Volume: theory against experiment

C8H7N3O2 (P-1)
- lab: 10.12 Å³/atom (298 K, diffraction)
- calculated, r2SCAN+rVV10: 9.3 Å³/atom

tetragonal trirutile CrTa2O6
- lab: 11.64 Å³/atom (diffraction)
- calculated, r2SCAN+rVV10: 11.07 Å³/atom
- calculated, r2SCAN+U: 11.34 Å³/atom
- calculated, PBE+U: 12.09 Å³/atom
- calculated, r2SCAN: 11.15 Å³/atom
- calculated, PBE: 11.54 Å³/atom

Ca3SnH2 (Cmcm)
- lab: 21.93 Å³/atom (296 K, diffraction)
- calculated, PET-OMat-S (machine-learned potential): 22.19 Å³/atom
- calculated, r2SCAN: 21.93 Å³/atom
- calculated, PBEsol: 21.29 Å³/atom
- calculated, HSE06: 22.07 Å³/atom
- calculated, r2SCAN+rVV10: 21.66 Å³/atom

C9H7I2Mo (P-1)
- lab: 13.57 Å³/atom (291 K, diffraction)
- calculated, r2SCAN+rVV10: 13.09 Å³/atom